With HSE06, we obtain for Mo2Cu (I4/mmm) (on the lattice of Mo2Al) a calculated band gap of 0.00 eV. Calculations on VAu2 (I4/mmm) with HSE06 (remark: not the ground state) yield a density of states within about 0.2 eV of the Fermi level of 0.334 states/eV per atom, a spin polarisation near the Fermi level of -16.74 % and a largest spin moment on one atom of 2.530 μB. With revPBE0, we obtain for tetragonal BaO2 (uniaxially strained by +1.5% along [001]) a calculated band gap of 4.73 eV. With TASK, we obtain for Ca2Sb2O7 (C2/m) (remark: doubtful) a hole mass (harmonic mean over directions) of 2.536 m_e. Calculations on In2Te (C2/m) (biaxial ε∥ = -3%, (001) plane) with PBEsol yield a lattice constant a of 12.57 Å, a lattice constant b of 4.217 Å, a lattice constant c of 6.473 Å, a density of 6.954 g/cm³, a mean distance to the nearest neighbour of 2.993 Å and a shortest distance from In to its first shell of neighbours of 2.979 Å. As measured, unstrained In2Te (phase not stated) has a density of 6.47 g/cm³. With PBEsol, we obtain for Cs2HgSnTe4 (I-42m) an electron effective mass of 0.29 electron masses. Calculations on Pt2B (P63/mmc) with rev-vdW-DF2 yield a density of states within about 0.2 eV of the Fermi level of 0.594 states/eV per atom. With PBEsol+SOC, we obtain for Fe3PbGe2 (P-6m2) (at the lattice parameters of Fe3Sn2Pb) a magnetic moment of 1.20 μB per atom. With PBEsol, we obtain for Sr2PtO4 (Cmmm) (on the lattice of Ca2PtO4) a lowest optical phonon at the zone centre (negative if imaginary) of 49.51 cm⁻¹. With MACE-MPA-0 (machine-learned potential), we obtain for MgAg2SnSe4 (I-42m) (remark: without LO-TO splitting) a highest zone-center phonon of 243 cm⁻¹. Calculations on Na2LiAg3C6 (R32) with DD-RSH-CAM yield a calculated band gap of 4.39 eV. With r2SCAN, we obtain for In6AsSb5 (Pmm2) (at the lattice parameters of Ga6AsSb5) a calculated smallest direct gap of 0.722 eV. With PBEsol, we obtain for W3Cr (Fm-3m) a density of states within about 0.2 eV of the Fermi level of 0.546 states/eV per atom, a shear modulus (Hill average) of 143.4 GPa, a Young's modulus (Hill average) of 372.5 GPa, an elastic constant C11 of 530.8 GPa, an elastic constant C12 of 196.2 GPa and an elastic constant C44 of 129.4 GPa. With HLE17, we obtain for YTaN2O (Pmc21) (at the lattice parameters of LaTaN2O) a calculated smallest direct gap of 1.966 eV. As measured, unstrained YTaN2O (alloy, Pnma) has a band gap of 2.1 eV (diffuse reflectance). Calculations on MoRu2Ni (P-6m2) (external pressure of 3 GPa) with PBEsol yield a density of states within about 0.2 eV of the Fermi level of 1.294 states/eV per atom, a mean Fermi velocity of 3.128 10⁵ m/s, a Drude plasma energy (mean over directions) of 6.069 eV, a Drude plasma energy (in the basal plane) of 6.326 eV, a Drude plasma energy (along c) of 5.521 eV and a resistivity times mean free path, ρλ (mean over directions) of 5.622 10⁻¹⁶ Ω m². Calculations on L12 CoPt3 with MEAM (force field) yield a lowest optical phonon at the zone centre (negative if imaginary) of 124.3 cm⁻¹. Calculations on PtCu2Zn3 (P4/mmm) with PBEsol yield a density of states within about 0.2 eV of the Fermi level of 0.251 states/eV per atom, a shear modulus (Hill average) of 48.89 GPa, a Young's modulus (Hill average) of 132.5 GPa, an elastic constant C11 of 213.3 GPa, an elastic constant C12 of 114.6 GPa and an elastic constant C13 of 145.2 GPa. Calculations on TaPd2 (Immm) (-1.5% biaxial strain in the (100) plane) with WC yield a calculated band gap of 0.00 eV. With GW (G₀W₀@r²SCAN), we obtain for ScAlN2 (P3m1) (uniaxial [11-20] strain of -2.25%, laterally clamped) a calculated band gap of 4.55 eV. With HSE06, we obtain for HgCdS2 (P3m1) (at the lattice parameters of HgZnS2) a calculated smallest direct gap of 1.461 eV. Calculations on B2NP (R3m) with SevenNet-l3i5 (machine-learned potential) yield a shear modulus (Hill average) of 115.8 GPa, a Young's modulus (Hill average) of 287.4 GPa, an elastic constant C11 of 332.3 GPa, an elastic constant C12 of 202.8 GPa, an elastic constant C13 of 26.51 GPa and an elastic constant C33 of 487.4 GPa. Calculations on CoTaO3 (R-3) with r²SCAN+rVV10 (remark: doubtful) yield a hole mass (harmonic mean over directions) of 5.148 m_e. With r2SCAN, we obtain for TlKF2 (R-3m) (remark: without LO-TO splitting) a highest zone-center phonon of 260 cm⁻¹. Calculations on CsScS2 (P63/mmc) (uniaxially strained by -4.5% along [1-100]) with HISS (remark: without LO-TO splitting) yield a highest zone-center phonon of 399 cm⁻¹. With rVV10, we obtain for Hf2SSe3 (Pm) a bulk modulus of 36 GPa. Calculations on HfZrN2 (I41/amd) with LDA+SOC yield a density of states within about 0.2 eV of the Fermi level of 0.306 states/eV per atom. With r²SCAN+D3(BJ), we obtain for HfS3 (P21/m) (uniaxially strained by +4.5% along [010]) a volume of 20.8 Å³ per atom. Calculations on MgScPdNi (F-43m) with HISS yield a lowest optical phonon at the zone centre (negative if imaginary) of 108.3 cm⁻¹. Calculations on GeSe (Cmcm) (at the lattice parameters of GeTe) with rVV10 (remark: without LO-TO splitting) yield a highest zone-center phonon of 253 cm⁻¹. Experiment gives unstrained GeSe (gamma, hexagonal layered, P63mc) a highest zone-centre phonon of 269 cm⁻¹ (Raman spectroscopy). With HSE06, we obtain for ZnInAlO4 (Imma) a calculated smallest direct gap of 3.868 eV. Calculations on AlNbO4 (Cmmm) with HSE06 yield an electron effective mass of 0.89 electron masses. With GW (G₀W₀@HSE06), we obtain for SnHg2ZnTe4 (P3m1) (remark: doubtful) a calculated smallest direct gap of 0.696 eV.